formula, space group, system, theory, remark, result, measured
Li3PtGe2, P-3m1, -, r2SCAN meta-GGA, -, density 7.15 g/cm3; cohesive energy per atom 3.53 eV/atom; N(EF) 0.177 per eV per atom, -
Pd5Ag3Au4, Pmm2, (001) surface, r2SCAN meta-GGA, -, surface energy γ 1.4 J/m², -
CsSbS2, C2/c, -, r2SCAN+rVV10, -, volume 36 A^3/atom, CsSbS2 (P21/c): volume = 32.64 Å³/atom (diffraction)
Sc6PdTe2, Pnma, -, r2SCAN meta-GGA, -, density 5.05 g/cm3; energy above the lowest-energy combination of other phases 2 meV atom⁻¹; cohesive energy per atom 4.48 eV/atom; N(EF) 0.78 per eV per atom, -
(1 0 0) La12Ni5Bi surface, Immm, non-spin-polarized, r2SCAN meta-GGA, -, work function φ 2.8 eV, -
ThHf3Zr4O16, I-4m2, -, HSE06 hybrid DFT, -, volume 12 A^3/atom, -
ZnIn2GeN4, I-4, -, an optimally tuned hybrid (PBE-based), -, tuned amount of Fock exchange in the short range 18.9 %; Wannier function spread (tuning orbital) 2.08 Å², -
AgO, P2/c, (110) surface, r2SCAN meta-GGA, -, surface energy γ 0.6 J/m², -
ThSn6Ru4Te6, R-3, -, DFT (PBEsol), -, density 8.46 g/cm3; energy above the lowest-energy combination of other phases 296 meV atom⁻¹; N(EF) 0.44 per eV per atom, -
Ga5As5H5I2BrCl2, Pmn2_1, -, "r2SCAN with independent particles and HSE06's gap, at long wavelengths", -, static birefringence Δn (IPA) 0.182; n(0) (IPA) 2.31, -
TiO2, Pbcn, -, HSE06 hybrid DFT, without LO-TO splitting, highest-frequency Γ mode without LO–TO splitting 839 cm⁻¹, "TiO2 (rutile, P42/mnm): highest zone-centre phonon = 826 cm⁻¹ (Raman)"
(1 2 0) ordered In0.8Ga0.2N surface, I-4, -, r2SCAN meta-GGA, -, surface energy γ 1.6 J/m², -
MgAgP, F-43m, -, r2SCAN meta-GGA, -, ΔHf -0.4 eV/atom, -
Ti3CdN, Pm-3m, non-spin-polarized, r2SCAN meta-GGA, -, density 6.20 g/cm3; cohesive energy per atom 4.88 eV/atom; N(EF) 0.796 per eV per atom, -
cobalt(II) telluride (CoTe), P6_3/mmc, -, r2SCAN meta-GGA, -, "r2SCAN full-QHA average linear CTE at 300 K 19.3 ppm/°C; absolute ratio of negative- to positive-Grüneisen mode contributions to thermal expansion at 300 K, calculated with r²SCAN 0.00 %; r2SCAN mismatch in average coefficient of linear thermal expansion at 300 K against a target of 21 × 10⁻⁶/K 3.6 ppm/°C", -
ordered Ga0.5Al0.5N, Pna2_1, -, r2SCAN meta-GGA, -, "lattice contribution to the thermal conductivity at 300 K, maximized over direction (Boltzmann equation, r2SCAN functional) 109.90 W m-1 K-1", -
tristrontium tungstate (Sr3WO6), Cmce, -, r2SCAN+U, -, ΔHf -3.0 eV/atom, -
HfZr2TiPt3Au, Cm, -, "a learned potential, harmonic, on a structure that the potential relaxed and DFT didn't", -, "frequency of the softest zone-centre optic mode with a machine-learning interatomic potential (negative when imaginary) -30 cm⁻¹; MLIP highest zone-center phonon frequency without the non-analytical correction 235 cm⁻¹; phonon ω_min over cell-doubling q (ML potential, < 0 if imaginary) -29 cm⁻¹; wavenumber of the largest imaginary mode from a machine-learned force field (written as negative, 0 if absent) -31 cm⁻¹; MLIP maximum phonon frequency 247 cm⁻¹", -
SrNi2Ge, R-3m, -, "r2SCAN, from the Fermi surface", -, average plasma frequency 5.42 eV, -
HgAsP, P41212, "temperature: 600, bands: hse06, carriers: holes, doping: 19", "AMSET without the carriers' screening of phonons (r2SCAN's bands fitted to HSE06's, with spin-orbit coupling)", -, "thermoelectric power from AMSET for 10¹⁹ holes/cm³ at 600 K 382 μV K⁻¹; maximum p-type power factor at 600 K from AMSET 20.6 μW/(cm K²); p-type PF_max (AMSET, best axis, 600 K) 30.0 μW/(cm K²); p-type power factor anisotropy at 600 K (AMSET, best-axis peak over worst-axis value at the same doping) 1.9; maximum p-type thermoelectric figure of merit at 600 K (assumed κL) 0.91", -
TiGeO4, Cmmm, -, HSE06 hybrid DFT, -, theoretical minimum direct band gap 2.90 eV; theoretical fundamental gap including spin–orbit effects 2.90 eV, -
Ag3TaTe4, P-43m, temperature: 300, r2SCAN+rVV10, -, "lattice contribution to the thermal conductivity at 300 K, maximized over direction (Boltzmann equation, r2SCAN functional) 2.17 W m-1 K-1; isotropic average of the lattice thermal conductivity tensor at 300 K without isotopic disorder (phonon Boltzmann equation, r2SCAN meta-GGA) 2.18 W m-1 K-1; four-phonon (4ph) share of scattering among the phonons responsible for heat transport at 300 K from the Peierls–Boltzmann equation in r2SCAN 35.0 %; Λ at κ_cum/κL = 0.5 (r2SCAN phonon BTE, 300 K) 85.9 nm; aa component of the lattice thermal conductivity tensor at 300 K (BTE with r2SCAN force constants) 2.17 W m-1 K-1; phonon thermal conductivity along b at 300 K from r²SCAN Boltzmann transport calculations 2.17 W m-1 K-1", -
ZnBe3Se4, I-42m, temperature: 300, r2SCAN meta-GGA, -, "lattice contribution to the thermal conductivity at 300 K, maximized over direction (Boltzmann equation, r2SCAN functional) 26.11 W m-1 K-1; isotropic average of the lattice thermal conductivity tensor at 300 K without isotopic disorder (phonon Boltzmann equation, r2SCAN meta-GGA) 29.69 W m-1 K-1; four-phonon (4ph) share of scattering among the phonons responsible for heat transport at 300 K from the Peierls–Boltzmann equation in r2SCAN 5.8 %; Λ at κ_cum/κL = 0.5 (r2SCAN phonon BTE, 300 K) 189.2 nm; aa component of the lattice thermal conductivity tensor at 300 K (BTE with r2SCAN force constants) 26.11 W m-1 K-1; phonon thermal conductivity along b at 300 K from r²SCAN Boltzmann transport calculations 26.11 W m-1 K-1", -
CsCl-type PdIn, -, -, r2SCAN meta-GGA, -, ΔHf -0.6 eV/atom, "formation enthalpy = -122.8 kJ/mol (powder, 320 K, liquid-tin solution calorimetry)"
TaFeRuIn, F-43m, -, r2SCAN meta-GGA, -, net magnetization 0.0 μ_B/atom, -
KCu3Se2, P-3m1, -, r2SCAN+rVV10, -, K0 23 GPa, -
(1 1 0) L12 Cu3Zn surface, -, -, r2SCAN meta-GGA, -, work function φ 4.5 eV, -
RbPrCdS3, Cmcm, -, r2SCAN+rVV10, -, ΔHf -1.6 eV/atom, -
RhSiSe, Pbca, -, r2SCAN+rVV10, -, K0 143 GPa, -
KTa(BO3)2, R-3, -, "HSE06, on the structure from r2SCAN", -, high-frequency dielectric constant (HSE06) 3.02, -
Ca4CoHf5Ti5TaO28, P1, -, DD-r2SCANH with spin-orbit coupling, -, theoretical energy gap 4.9 eV, -
Ca2HgAs2, Cmc2_1, temperature: 300, "Boltzmann equation in PET-MAD, on a structure that the potential relaxed and DFT didn't", -, direction-averaged lattice thermal conductivity at 300 K from the phonon BTE with a machine-learning interatomic potential 0.95 W m-1 K-1; phonon thermal conductivity in the direction of highest conductivity at 300 K from Boltzmann transport calculations with an ML potential 1.21 W m-1 K-1; smallest principal value of the MLIP-based BTE lattice thermal conductivity tensor at 300 K 0.72 W m-1 K-1; κL anisotropy (max/min) at 300 K from the phonon BTE with an ML potential 1.69; Tr(κL)/3 of the isotope-pure crystal at 300 K from the phonon Boltzmann equation with an ML interatomic potential 0.95 W m-1 K-1; MLIP-BTE average phonon linewidth normalized by frequency at 300 K 4.40 %, -